We ran PET-OMAD-S (machine-learned potential) on ordered PbS0.2Te0.4Se0.4 in Imm2 (+1% [010] uniaxial strain) and found that its average volume per atom is 30.2 Å³/atom.
We ran PET-MAD-S 1.6 (machine-learned potential) on SrCu2GeSb2 in P-3m1 (+1% biaxial strain in the (0001) plane) and found that its average volume per atom is 22.6 Å³/atom.
When Ge6Se5Te in C2/m (under 1 GPa pressure) is calculated with PET-OMat-S (machine-learned potential), the average volume per atom is 23.5 Å³/atom.
When Mg2Al in P21/m is calculated with revTPSS, the average volume per atom is 20.5 Å³/atom.
When ordered Mg0.5Zn0.5LaSn in Immm is calculated with r²SCAN, the average volume per atom is 27.7 Å³/atom.
We ran rMS-RPBEl on PuGa2 in P6/mmm and found that its average volume per atom is 19.7 Å³/atom.
We ran r2SCAN+D4 on C2H12Ga2N2 in P2_1/c (under 1 GPa pressure) and found that its average volume per atom is 8.7 Å³/atom.
When F in Fmmm is calculated with rev-vdW-DF2, the average volume per atom is 14.3 Å³/atom.
When ordered Ge0.5Si0.5O2 in Cmmm is calculated with HSE, the average volume per atom is 8.5 Å³/atom.
When CuSnZn2O4 in Imm2 (at 2 GPa) is calculated with DFT-LDA, the average volume per atom is 13.0 Å³/atom.
When AgHg2GaTe4 in I-42m is calculated with mBEEF, the average volume per atom is 32.6 Å³/atom.
When HfSi in Fm-3m is calculated with MACE-MPA-0 (machine-learned potential), the average volume per atom is 19.0 Å³/atom. In experiments on HfSi (Pnma), the volume is 16.97 Å³/atom (diffraction).
We ran r²SCAN on CaAgPb2 in P4/nmm and found that its average volume per atom is 26.6 Å³/atom.
When Co3IrGe4 in C2/m is calculated with GGA-PBEsol, the average volume per atom is 13.6 Å³/atom.
When Nb2Co4Al3 in P-3m1 is calculated with HSEsol (remark: doubtful), the average volume per atom is 13.3 Å³/atom.
When Sn3ZnS4 in R-3m is calculated with HSE, the average volume per atom is 22.4 Å³/atom.
When Au8Zn2Al in C2/m (biaxially strained by -3% in the (100) plane) is calculated with HSE, the average volume per atom is 16.6 Å³/atom.
We ran r²SCAN on CaBi2S4 in I422 and found that its average volume per atom is 26.2 Å³/atom.
We ran rev-vdW-DF2 on GeBiTe3 in R-3 and found that its average volume per atom is 33.6 Å³/atom.
We ran r²SCAN on ZnAl2GeN4 in I-42m and found that its average volume per atom is 10.9 Å³/atom.
When TiPt2S2Se4 in P3m1 (under 0.5 GPa pressure) is calculated with rVV10, the average volume per atom is 21.1 Å³/atom.
When MoSn2S4Se2 in C2/m is calculated with rev-vdW-DF2, the average volume per atom is 22.4 Å³/atom.
When ordered Al0.75Ga0.25O in C2 (biaxially strained by -1% in the (001) plane) is calculated with GGA-PBEsol, the average volume per atom is 12.6 Å³/atom.
We ran GGA-PBEsol on BaNi2Si in P6_3/mmc and found that its average volume per atom is 19.2 Å³/atom.
We ran SevenNet-0 (machine-learned potential) on wolframite-type NiMoO4 in P2/c (+0.8% uniaxial strain along [010]) and found that its average volume per atom is 11.2 Å³/atom.
When Hf3SSe5 in P31m is calculated with DFT-LDA, the average volume per atom is 22.8 Å³/atom.
We ran r²SCAN on V3Al in P4/mmm and found that its average volume per atom is 13.7 Å³/atom.
We ran Stillinger-Weber (force field) on ordered Cd0.6Hg0.4S in Imm2 and found that its average volume per atom is 25.0 Å³/atom.
When BaGa in P-1 is calculated with HISS, the average volume per atom is 33.8 Å³/atom.
When InNiF3 in Pm-3m is calculated with GGA-PBEsol, the average volume per atom is 13.2 Å³/atom.
When Rb4MoS4 in P-43m is calculated with DFT-LDA, the average volume per atom is 29.9 Å³/atom.
When CuAlTe2 in Pmn2_1 is calculated with GGA-PBEsol, the average volume per atom is 27.1 Å³/atom.